{"formula": "Pt2CuIn4", "sg": "R-3m", "case": "(10-11) surface, 7.4 Å film", "xc": "HSEsol", "theoretical E_gap [eV]": 0.00}
{"formula": "Fe₃Ni₄Ga(100) surface", "sg": "I4/mmm", "case": "t_film = 3.5 Å", "xc": "PBEsol+DMFT", "theoretical E_gap [eV]": 0.00}
{"formula": "La4Sn3PbO4", "sg": "I4mm", "xc": "HISS", "theoretical E_gap [eV]": 0.00}
{"formula": "TaW₂Mo", "case": "(010)-oriented film, with a thickness of about 11 Å, orientation given in the ordered crystal's own axes", "xc": "DFT-HSE06", "theoretical E_gap [eV]": 0.00}
{"formula": "MgInVCl6", "sg": "P312", "case": "(11-20) surface, 12.6 Å film", "xc": "DFT-HSE06", "theoretical E_gap [eV]": 2.06}
{"formula": "SnGeS₄", "sg": "I4̄", "xc": "PBEsol+D3", "remark": "doubtful: it relaxed to a cell whose proportions differ from the given one's by over 8%", "theoretical E_gap [eV]": 1.60}
{"formula": "Ta6Al7", "sg": "R-3m", "case": "(10-11) surface, 13.1 Å film", "xc": "HISS", "theoretical E_gap [eV]": 0.00}
{"formula": "Nb₂Sn₂Te₅SSe₂", "sg": "Cm", "xc": "rev-vdW-DF2", "theoretical E_gap [eV]": 0.00}
{"formula": "CoCu₄", "case": "(0001)-oriented film, slab thickness ca. 10 Å, Miller indices {111} referred to the underlying cubic lattice", "xc": "PBEsol+DMFT", "theoretical E_gap [eV]": 0.00}
{"formula": "InSeO₃F(001) surface", "sg": "P1̄", "case": "t_film = 13.1 Å", "xc": "vdW-DF3-opt1", "theoretical E_gap [eV]": 3.04}
{"formula": "ThCrS₃(100) surface", "sg": "Pnma", "case": "t_film = 14.2 Å", "xc": "DFT-HSE06", "remark": "not the ground state; doubtful", "theoretical E_gap [eV]": 0.40}
{"formula": "VSe₂", "sg": "R3m", "xc": "HISS", "theoretical E_gap [eV]": 0.56}
{"formula": "Ti₅Co₆Ni(001) surface", "sg": "Immm", "case": "t_film = 5.9 Å", "xc": "DFT-HSE06", "theoretical E_gap [eV]": 0.00}
{"formula": "Ir₂CoPt", "sg": "P4mm", "xc": "OFR2", "theoretical E_gap [eV]": 0.00}
{"formula": "Y₂ZnSn", "sg": "P2₁/m", "xc": "DFT-HSE06", "theoretical E_gap [eV]": 0.00}
{"formula": "TiTaSn", "case": "(001)-oriented film, approx. thickness 7 Å, Sb instead of the outermost Sn", "xc": "optB86b-vdW", "theoretical E_gap [eV]": 0.00}
{"formula": "HfZr₂N(100) surface", "sg": "Cmc2₁", "case": "t_film = 8.0 Å", "xc": "vdW-DF3-opt1", "theoretical E_gap [eV]": 0.00}
{"formula": "In3Ga5Al2P6As4", "sg": "C2", "xc": "SG4", "theoretical E_gap [eV]": 0.98}
{"formula": "CaRuGa2", "sg": "R-3m", "case": "(11-20) surface, 10.5 Å film", "xc": "DFT-HSE06", "theoretical E_gap [eV]": 0.00}
{"formula": "SrAuAg(110) surface", "sg": "Pnma", "case": "t_film = 6.0 Å", "xc": "DFT-PBEsol", "theoretical E_gap [eV]": 0.00}
{"formula": "Zr₂AuAl₂(100) surface", "sg": "P4/mbm", "case": "t_film = 19.7 Å", "xc": "HISS+SOC", "theoretical E_gap [eV]": 0.00}
{"formula": "YSc₂N₃(100) surface", "sg": "P2₁/m", "case": "t_film = 11.3 Å", "xc": "DFT-HSE06", "theoretical E_gap [eV]": 0.89}
{"formula": "Sc2Ge2O7", "sg": "Fd-3m", "xc": "r2SCAN0", "theoretical E_gap [eV]": 6.75}
{"formula": "SrSnO₃", "sg": "R3̄c", "experiment": "SrSnO3 (Pnma): band gap = 4.1 eV", "xc": "HISS", "theoretical E_gap [eV]": 4.57}
{"formula": "Hf₂PtSe₄Te₂", "sg": "Cm", "case": "freestanding sheet, 1-layer", "xc": "DFT (LDA)", "remark": "doubtful: the gap is so narrow that the bands may be crossed or inverted", "theoretical E_gap [eV]": 0.09}
{"formula": "CaAu₂In₂(100) surface", "sg": "I4/mmm", "case": "t_film = 6.5 Å", "xc": "DFT-HSE06", "theoretical E_gap [eV]": 0.00}
{"formula": "HfTiNi₂(100) surface", "sg": "P2₁/m", "case": "t_film = 4.7 Å", "xc": "DFT-HSE06", "theoretical E_gap [eV]": 0.00}
{"formula": "Al", "case": "(0001)-oriented film, roughly 14 angstroms thick", "xc": "DFT-HSE06", "theoretical E_gap [eV]": 0.00}
{"formula": "CaNi₂Ga(101̄0) surface", "sg": "P6₃/mmc", "case": "t_film = 3.5 Å", "xc": "HISS", "theoretical E_gap [eV]": 0.00}
{"formula": "PdNiP", "case": "(100) film, about 14 Å thick (on the ordered crystal's own axes), with Pt for the outermost Ni", "xc": "optB88-vdW", "theoretical E_gap [eV]": 0.00}
{"formula": "Sc4InGaN2", "sg": "P-6m2", "case": "(11-20) surface, 8.0 Å film", "xc": "DFT-HSE06", "theoretical E_gap [eV]": 0.00}
{"formula": "BaSrAgBi(110) surface", "sg": "F4̄3m", "case": "t_film = 5.7 Å", "xc": "DFT-HSE06", "theoretical E_gap [eV]": 0.35}